DFT results

Q: What does r2SCAN give for a 2D sheet of Sn2WCrS8 (remark: doubtful: the average over energy may be far from the value at the Fermi level itself, and can even change the other way)?
A: The near-Fermi-level density of states (DOS, window half-width ≈ 0.2 eV) is 0.368 states/eV per atom.

Task: estimate the r2SCAN+D3(BJ) result for MoTaSe2Te2 (space group P3m1).
Answer: theoretical bandgap energy 0.00 eV

Q: What does PBE+D3 give for trigonal Al2NP (space group P3m1)?
A: The near-Fermi-level density of states (DOS, window half-width ≈ 0.4 eV) is 0.156 states/eV per atom.

Q: What does r2SCAN give for orthorhombic W2TiVO8 (space group Immm) ((001) plane strained biaxially by -1.2%) (remark: not the ground state)?
A: The near-Fermi-level density of states (DOS, window half-width ≈ 0.4 eV) is 0.275 states/eV per atom, the spin polarisation in the vicinity of the Fermi level is 44.12 % and the max. atomic spin moment m_s is 1.473 μB.

When Ga2O3 (C2/m) is measured, the shear modulus is 79.9 GPa (single crystal, resonant ultrasound spectroscopy). When Ga2O3 (β, C2/m) is measured, the Young's modulus is 261 GPa (single crystal, nanomechanical resonators).
Task: estimate the PBE result for rhombohedral Ga2O3 (gallium(III) oxide) (space group R-3).
Answer: VRH shear modulus G 78.31 GPa, VRH Young's modulus 202.0 GPa, elastic modulus C11 338.0 GPa, elastic modulus C12 138.1 GPa and elastic modulus C13 73.41 GPa

Q: What does SevenNet-l3i5+D3(BJ) (machine-learned potential) give for trigonal Pb2ZnI6 (space group P3m1) (remark: without LO-TO splitting)?
A: The ω_max(Γ) is 142 cm-1.

Q: What does GW (G0W0 from PBE) give for half-Heusler ZrCoAs?
A: The theoretical bandgap energy is 1.46 eV.

Q: What does LDA (VWN) give for CaBeTiPb2 (space group P4/nmm)?
A: The near-Fermi-level density of states (DOS, window half-width ≈ 0.2 eV) is 0.820 states/eV per atom, the spin polarisation in the vicinity of the Fermi level is -16.83 % and the max. atomic spin moment m_s is 0.751 μB.

Task: estimate the HSE06 result for Al2TeSe (space group P-6m2) (+4.5% shear strain between [11-20] and [0001]) (remark: doubtful: it includes the strain energy of another functional's geometry).
Answer: strain energy 1.412 meV/atom

When Sb2S3 (Pnma) is measured, the bulk modulus is 26.9 GPa (pressure-volume equation of state).
Q: What does LDA give for rhombohedral Sb2S3 (antimony sulfide) (space group R-3m)?
A: The bulk modulus K is 50 GPa.

Task: estimate the PET-OMat-S+D3(BJ) (machine-learned potential) result for TaNbMo2O11 (space group R3m).
Answer: volume 15.8 Å³ per atom

Q: What does PET-OMat-S (machine-learned potential) give for TaVC2 (space group P-6m2)?
A: The volume is 12.1 Å³ per atom.

Task: estimate the MACE-MPA-0 (machine-learned potential) result for trigonal TaCrN2 (space group P3m1).
Answer: elastic modulus C44 66.97 GPa, Poisson's ratio (Voigt–Reuss–Hill average) 0.353, polycrystalline longitudinal elastic wave velocity v_l 5.540 km/s, polycrystalline transverse sound velocity 2.643 km/s and Debye characteristic temperature from elastic data 397.7 K

In experiments on unstrained TaN (P63/mmc), the volume is 9.89 Å³/atom (diffraction).
Task: estimate the r2SCAN+rVV10 result for TaN (space group P63/mmc) (-1.5% biaxial strain in the (0001) plane).
Answer: volume 10.5 Å³ per atom

Q: What does CHGNet 0.3.0 (machine-learned potential) give for tetragonal BaCaTi2O6 (space group P4/mmm) (+1.8% shear deformation between [110] and [001])?
A: The strain energy is 0.703 meV/atom and the shear component of the stress tensor is 1.178 GPa.

Q: What does MACE-MPA-0 (machine-learned potential) give for rhombohedral GeSi5N8 (space group R-3m)?
A: The E_f is -0.82 eV per atom.

In experiments on PbHfS3 (Pnma), a = 8.988, b = 3.739, c = 13.924 Å (diffraction, on the paper's own axes) and the density is 6.84 g/cm³ (orthorhombic, X-ray density).
Q: What does PBE give for orthorhombic PbHfS3 (space group Pnma)?
A: The a is 9.307 Å, the b is 3.788 Å, the lattice parameter c is 14.18 Å, the crystallographic density D_x is 6.402 g cm⁻³, the avg. NN distance r_NN is 2.581 Å and the shortest bond length from S to its first coordination sphere is 2.514 Å.

Task: estimate the PBE result for tetragonal Ba2CuO2Te (space group P4/mmm) (ε_[001] = +0.5%, uniaxial).
Answer: theoretical bandgap energy 0.00 eV

Task: estimate the MACE-MPA-0 (machine-learned potential) result for tetragonal Sb2Ba2CuO6 (space group I4/mmm) (remark: without LO-TO splitting).
Answer: ω_max(Γ) 692 cm-1

Measurements on NbN (P-6m2) at ambient pressure find a = 2.94, c = 2.79 Å (diffraction). Measurements on NbN (rock-salt (B1), Fm-3m) at ambient pressure find a density of 8.48 g/cm³ (theoretical density from lattice constant).
Task: estimate the PBE result for WC-type niobium mononitride (at p = 10 GPa).
Answer: a 2.928 Å, lattice parameter c 2.856 Å, crystallographic density D_x 8.370 g cm⁻³, avg. NN distance r_NN 2.213 Å, shortest bond length from N to its first coordination sphere 2.213 Å and largest N–ligand distance in the first coordination shell 2.213 Å

As measured, W (Im-3m) has a volume of 15.85 Å³/atom (diffraction).
Q: What does PBEsol give for W (tungsten)?
A: The volume is 15.7 Å³ per atom.

Q: What does EAM (force field) give for D019 trititanium aluminide (uniaxial strain ∥ [0001]: +1%, transverse dimensions constant)?
A: The strain energy is 1.165 meV/atom and the uniaxial stress (tension positive) is 2.133 GPa.

Q: What does LDA give for a 2D sheet of Ge2Bi2S5?
A: The electron affinity χ is 5.20 eV.

When unstrained TiO2 (anatase, I41/amd) is measured, the hole mass is 0.8 m_e.
Q: What does LAK give for cubic TiO2 (titania) (space group Fd-3m) ((001) plane strained biaxially by +1.2%) (remark: doubtful)?
A: The hole effective mass (harmonic mean over directions) is 1.367 m₀.